compound & symmetry & functional & remark & result & experiment \\
\hline
CuLa₂I₂ & #166 & r2SCAN+D3 & - & calculated density 5.54 g cm⁻³; formation energy ΔEcp relative to the most competing phases 134 meV atom⁻¹; density of states at the Fermi level 0.70 per eV per atom & - \\
MnCa₄BN₆ & #121 & r²SCAN & - & calculated density 2.64 g cm⁻³; cohesion energy 4.50 eV atom⁻¹ & - \\
Hg2GeSe4 & I-4 & DD-r2SCANH with spin-orbit coupling & - & calculated bandgap energy 1.19 eV & band gap = 1.17 eV (low-temperature tetragonal) \\
SnRu₅W₂B₂ & #65 & GGA-PBE & - & net magnetization 0.00 μ_B/atom & - \\
Sn₃MnZr₅ & #193 & r²SCAN & - & formation energy per atom -0.49 eV atom⁻¹ & - \\
Li4Cu2Se3 & Immm & r2SCANh & - & volume per atom 16.9 A^3/atom & - \\
ordered ScIn₀.₅Ga₀.₅ & #63 & r²SCAN & the magnetic order is undecided & net magnetization 0.15 μ_B/atom & - \\
AlCaSiH & #156 & HSE & - & calculated bandgap energy 0.87 eV & - \\
MnTcI6 & P312 & r2SCAN+U+rVV10 & - & calculated density 5.27 g cm⁻³; formation energy ΔEcp relative to the most competing phases -3 meV atom⁻¹ & - \\
LuTlSe₂ & #166 & vdW-DF-cx & - & calculated density 8.24 g cm⁻³; formation energy ΔEcp relative to the most competing phases -71 meV atom⁻¹ & - \\
PtRh₃Y₂Si₄ & #99 & r²SCAN & - & calculated bandgap energy 0.00 eV & - \\
V₃SiN & #63 & r²SCAN & - & formation energy per atom -0.90 eV atom⁻¹ & - \\
MnCoCs₂O₄ & #82 & r2SCAN+rVV10 & - & max. atomic moment 3.14 μ_B; volume magnetization μ0M 0.00 T; min(E_non-FM) − EFM -312 meV per magnetic atom & - \\
D03 Fe₃Si & - & GGA-PBE & - & volume per atom 11.0 A^3/atom & volume = 11.34 Å³/atom (diffraction) \\
Na2Ti3O6 & C2/m & r²SCAN & the magnetic order is undecided & max. atomic moment 0.48 μ_B; volume magnetization μ0M 0.00 T; absolute DOS spin polarization at EF 0.0 %; min(E_non-FM) − EFM -1 meV per magnetic atom & - \\
Li2ZnSiSe4 & Pna21 & HSEsol & - & calculated direct gap Eg^dir 3.62 eV; calculated density 3.95 g cm⁻³ & - \\